First-principles data

With PBE0, we obtain for D024 Pd₃Hf a unit-cell parameter a of 5.621 Å and a c-axis lattice parameter of 9.237 Å. Measurements on it find a = 5.595, c = 9.192 Å (diffraction).
With PBE+U, we obtain for KV2O4(IO3)3 (Ima2) a unit-cell parameter a of 13.906 Å, a b of 10.616 Å and a c-axis lattice parameter of 8.238 Å. Experimentally, it has a = 14.136, b = 10.201, c = 8.064 Å (293 K, diffraction, on the paper's own axes).
Calculations on Ni3S4 (Fd-3m) with rVV10 yield a unit-cell parameter a of 9.548 Å. In the lab, it shows a = 9.48 Å.
With PBE0, we obtain for Bi₂SrO₆ (P3̄1m) a unit-cell parameter a of 5.540 Å and a c-axis lattice parameter of 5.391 Å. Experiment gives it a = 5.541, c = 5.34 Å (diffraction).